First-principles data

[HISS+SOC] (010) Ga3Al2As3Sb2 surface in Cm, 6.2 Å thin film: calculated band gap = 0.88 eV
[r²SCAN+rVV10] GeSe in R-3m, sheet, 2 layers: calculated band gap = 0.77 eV; vs expt.: GeSe (Pnma): band gap = 1.26 eV (nanostructure, 4 layers, diffuse reflectance)